Q: What does DFT-HSE06 give for the (11-20) surface of Cd5S2Se3 in R3m (4.2 Å film)?
A: The electron affinity is 3.5 eV.

Q: What does DFT (LDA) give for a two-dimensional (2D) nanosheet of tungstenite (tungsten(IV) sulfide) in P6_3/mmc, hexagonal (layer count 4)?
A: The electron affinity is 4.3 eV.
In experiments on WS2 (R3m), the electron affinity is 3.62 eV (film, 1 layer, inverse photoemission with UPS).

Task: estimate the DFT (LDA) result for the (001) surface of NaHF2 in Pnnm (10.3 Å film).
Answer: electron affinity 1.9 eV

Q: What does DFT-HSE06 give for a (001) film of Na2TiO3 (about 8 Å thick)?
A: The electron affinity is 1.2 eV.

Task: estimate the DFT-PBEsol result for a Cs2GeF2Cl4(100) slab in I4/mmm, tetragonal (thickness t = 14.0 Å).
Answer: electron affinity 3.7 eV

Q: What does HISS give for the (11-20) surface of MgCd2HgTe4 in R3m (9.2 Å film)?
A: The electron affinity is 3.7 eV.

Q: What does r²SCAN+D3(BJ) give for a two-dimensional (2D) nanosheet of PdSnSe4 in P2/m, monoclinic (layer count 2)?
A: The electron affinity is 5.2 eV.

Q: What does r²SCAN+D3(BJ) give for a sheet of SbSe2 in C2/m (1 layer)?
A: The electron affinity is 3.9 eV.

Task: estimate the DFT-PBEsol result for a GaAl2N3(100) slab in C2/m, monoclinic (thickness t = 18.5 Å).
Answer: electron affinity 3.0 eV

Q: What does DFT-HSE06 give for an In3NSb2(100) slab in I-4m2, tetragonal (thickness t = 6.3 Å)?
A: The electron affinity is 4.4 eV.

Task: estimate the rVV10 result for a two-dimensional (2D) nanosheet of HBiSe2O6 in Cmc2_1, orthorhombic (number of layers: 1) (remark: doubtful).
Answer: electron affinity 3.0 eV

Q: What does sX-LDA give for a Fr3FeF6(110) slab in Fm-3m, cubic (thickness t = 10.1 Å)?
A: The electron affinity is 2.1 eV.

Task: estimate the DFT-HSE06 result for an Al2GeTe(110) slab in I-42d, tetragonal (thickness t = 6.3 Å).
Answer: electron affinity 4.8 eV

Q: What does DFT-PBEsol give for a SrIn2I4(001) slab in C2/m, monoclinic (thickness t = 16.4 Å)?
A: The electron affinity is 3.0 eV.

Task: estimate the HISS result for a RuSeTe(001) slab in P2_13, cubic (thickness t = 12.3 Å).
Answer: electron affinity 4.0 eV

Q: What does DFT-PBEsol give for the (010) surface of ScWN3 in P21/m (3.5 Å film)?
A: The electron affinity is 3.1 eV.

Q: What does GAM give for the (001) surface of Ni2PtF8 in C2/m (4.2 Å film) (remark: not the ground state)?
A: The electron affinity is 6.1 eV.

Q: What does HSE12 give for a KNa2P(010) slab in Pmmn, orthorhombic (thickness t = 16.0 Å)?
A: The electron affinity is 1.9 eV.

Task: estimate the TM result for a B4NP2As(010) slab in Cm, monoclinic (thickness t = 4.6 Å).
Answer: electron affinity 5.6 eV

Task: estimate the HSEsol result for the (100) surface of MgHg2Zn2Te5 in I-4m2 (4.5 Å film).
Answer: electron affinity 3.4 eV

Task: estimate the DFT-HSE06 result for a CsCaSbBr6(11-20) slab in P312, trigonal (thickness t = 14.7 Å).
Answer: electron affinity 3.2 eV

Q: What does DFT-HSE06 give for the (100) surface of LiSrBi in P4/nmm (4.8 Å film)?
A: The electron affinity is 2.3 eV.

Task: estimate the DFT-HSE06 result for a nickel metasilicate(001) slab in C2/c, monoclinic (thickness t = 7.3 Å) (remark: doubtful: the cells may differ in a second way, such as a distortion that only some of them made, so their differences needn't come from the stated change).
Answer: electron affinity 3.9 eV

Task: estimate the DFT-HSE06 result for a NaReF6(001) slab in Fm-3m, cubic (thickness t = 8.4 Å) (remark: doubtful).
Answer: electron affinity 5.7 eV